Simulation summary

Q: What does DFT-PBEsol give for LiSbTe2 (space group P-3m1) (-2% uniaxial strain along [0001]) (remark: without LO-TO splitting)?
A: The ω_max(Γ) is 258 cm⁻¹.

Task: estimate the PBE+D3 result for hexagonal bismuth antimonide (space group P6₃mc) (remark: doubtful).
Answer: DOS near E_F (about ±0.2 eV) 0.236 states/eV per atom and average Fermi velocity 3.259 10⁵ m/s

Task: estimate the DFT (LDA) result for GaAlBi2 (space group P-4m2) (-1% uniaxial strain along [001]).
Answer: cell volume per atom 30.6 Å3/atom

Q: What does DFT-PBEsol give for tetragonal La₂CoO₄ (space group I4/mmm) (nonmagnetic calculation)?
A: The cell volume per atom is 12.7 Å3/atom.
In experiments on La2CoO4 (Cmce), the volume is 13.50 Å³/atom (diffraction).